First-principles data

MgPtPd2 (space group #123), +2% (001) biaxial strain, out-of-plane dimension fixed by PET-OMat-S (machine-learned potential) (remark: without LO-TO splitting) → highest phonon wavenumber at q = 0 (without LO–TO splitting) 241 cm^-1
VRu2 (space group #71), biaxial ε_∥ = +0.8%, (100) plane by r²SCAN (remark: without LO-TO splitting) → highest phonon wavenumber at q = 0 (without LO–TO splitting) 233 cm^-1
CuC2N3 (space group #63) by HSE06+D3 (remark: without LO-TO splitting) → highest phonon wavenumber at q = 0 (without LO–TO splitting) 2496 cm^-1 [experiment: highest zone-centre phonon 2294 cm⁻¹ (powder, Raman and infrared spectroscopy)]
AlN (space group P42/mnm) by PBEsol (remark: without LO-TO splitting) → highest phonon wavenumber at q = 0 (without LO–TO splitting) 806 cm^-1 [experiment: AlN (F-43m): highest zone-centre phonon 646 cm⁻¹ (film, infrared spectroscopic ellipsometry)]
Ag2HgGeSe3Te (space group Cm) by PBEsol (remark: without LO-TO splitting) → highest phonon wavenumber at q = 0 (without LO–TO splitting) 255 cm^-1
WSTe (space group R3m) by SevenNet-0+D3(BJ) (machine-learned potential) (remark: without LO-TO splitting) → highest phonon wavenumber at q = 0 (without LO–TO splitting) 351 cm^-1
TiMo2Ru3 (space group P4/mmm), on the lattice of TiTa2Ru3 by PBEsol (remark: without LO-TO splitting) → highest phonon wavenumber at q = 0 (without LO–TO splitting) 267 cm^-1
YWO4 (space group Cmmm) by PBEsol (remark: without LO-TO splitting) → highest phonon wavenumber at q = 0 (without LO–TO splitting) 795 cm^-1
CaCuAl (space group #189) by PBEsol (remark: without LO-TO splitting) → highest phonon wavenumber at q = 0 (without LO–TO splitting) 298 cm^-1
GaN (space group #160), lattice fixed to that of AlN by r²SCAN (remark: without LO-TO splitting) → highest phonon wavenumber at q = 0 (without LO–TO splitting) 800 cm^-1 [experiment: unstrained GaN (F-43m): highest zone-centre phonon 552 cm⁻¹]
In2AlPAs2 (space group #8) by r²SCAN (remark: without LO-TO splitting) → highest phonon wavenumber at q = 0 (without LO–TO splitting) 410 cm^-1
NaCuC2 (space group #123), biaxial ε_∥ = -2%, (110) plane by PBEsol (remark: without LO-TO splitting) → highest phonon wavenumber at q = 0 (without LO–TO splitting) 2038 cm^-1
Rb2TeS2 (space group #36) by PBEsol (remark: without LO-TO splitting) → highest phonon wavenumber at q = 0 (without LO–TO splitting) 317 cm^-1
La2RuGaSb (space group P4/mmm) by MACE-MPA-0 (machine-learned potential) (remark: without LO-TO splitting) → highest phonon wavenumber at q = 0 (without LO–TO splitting) 308 cm^-1
fct FePt by PBEsol (remark: without LO-TO splitting) → highest phonon wavenumber at q = 0 (without LO–TO splitting) 240 cm^-1
Sn2CdS2Se (space group #156) by r²SCAN (remark: without LO-TO splitting) → highest phonon wavenumber at q = 0 (without LO–TO splitting) 227 cm^-1
Ti2WIn (space group #123), under uniaxial strain of +3% in the [110] direction, other dimensions fixed by PET-OMat-S (machine-learned potential) (remark: without LO-TO splitting) → highest phonon wavenumber at q = 0 (without LO–TO splitting) 278 cm^-1
PtPd2Cu (space group #65) by EAM (force field) (remark: without LO-TO splitting) → highest phonon wavenumber at q = 0 (without LO–TO splitting) 235 cm^-1
CdAs2 (space group #98), uniaxial strain ∥ [001]: -1.6% by HSE06 (remark: without LO-TO splitting) → highest phonon wavenumber at q = 0 (without LO–TO splitting) 266 cm^-1
Al2SSe2 (space group Cc), -1% biaxial strain in the (010) plane by PBEsol (remark: without LO-TO splitting) → highest phonon wavenumber at q = 0 (without LO–TO splitting) 484 cm^-1
V2WRu (space group Fm-3m), at 3 GPa by HSE06 (remark: without LO-TO splitting) → highest phonon wavenumber at q = 0 (without LO–TO splitting) 290 cm^-1
Nb2PtAl3 (space group P3m1) by r²SCAN (remark: without LO-TO splitting) → highest phonon wavenumber at q = 0 (without LO–TO splitting) 357 cm^-1
La2O3 (space group #167) by PET-OMAD-S (machine-learned potential) (remark: without LO-TO splitting) → highest phonon wavenumber at q = 0 (without LO–TO splitting) 470 cm^-1 [experiment: La2O3 (P-3m1): highest zone-centre phonon 408 cm⁻¹ (single crystal, Raman spectroscopy)]
TiPt4Al (space group Cmmm), +3% biaxial strain in the (001) plane, other dimensions held by EAM (force field) (remark: doubtful: it relaxed to a cell whose proportions differ from the given one's by over 8%; without LO-TO splitting) → highest phonon wavenumber at q = 0 (without LO–TO splitting) 264 cm^-1